With DFT-HSE06, we obtain for CdAlSbSe (I212121) a computed minimum vertical gap between the valence and conduction bands of 1.34 eV and a bandgap calculated with spin–orbit coupling (SOC) of 1.15 eV.

With DFT-HSE06, we obtain for Sr2PbO4 (Pbam) a computed minimum vertical gap between the valence and conduction bands of 2.83 eV. When it is measured, the optical gap is 1.75 eV (roughly, at room temperature, by diffuse reflectance, on a powder).

Calculations on AgUF6 (P42/mcm) with DFT-HSE06 yield a computed minimum vertical gap between the valence and conduction bands of 3.78 eV.

With DFT-HSE06, we obtain for CuTaS3 (Pnma) a computed minimum vertical gap between the valence and conduction bands of 1.18 eV and a bandgap calculated with spin–orbit coupling (SOC) of 1.15 eV. Measurements on CuTaS3 (Pnma) find a band gap of 1.24 eV (photoluminescence) and an optical gap of 1.0 eV (roughly, at an unstated temperature, by diffuse reflectance, on a powder).

With DFT-HSE06, we obtain for Pb3O2Br2 (Pnma) a computed minimum vertical gap between the valence and conduction bands of 3.24 eV.

Calculations on TeSO4 (Cc) with DFT-HSE06 yield a computed minimum vertical gap between the valence and conduction bands of 4.65 eV, a bandgap calculated with spin–orbit coupling (SOC) of 4.13 eV, a D_calc of 3.97 g/cm³ and a formation energy with respect to competing phases of 95 meV/atom.

With HSEsol, we obtain for In10Si2O19 (Cmc21) a computed minimum vertical gap between the valence and conduction bands of 2.53 eV, a bandgap calculated with spin–orbit coupling (SOC) of 2.48 eV, a D_calc of 5.64 g/cm³ and a formation energy with respect to competing phases of 172 meV/atom.

With DFT-HSE06, we obtain for Ag2ZnSiSe4 (I-4) a computed minimum vertical gap between the valence and conduction bands of 1.97 eV, a D_calc of 5.32 g/cm³ and a formation energy with respect to competing phases of -4 meV/atom.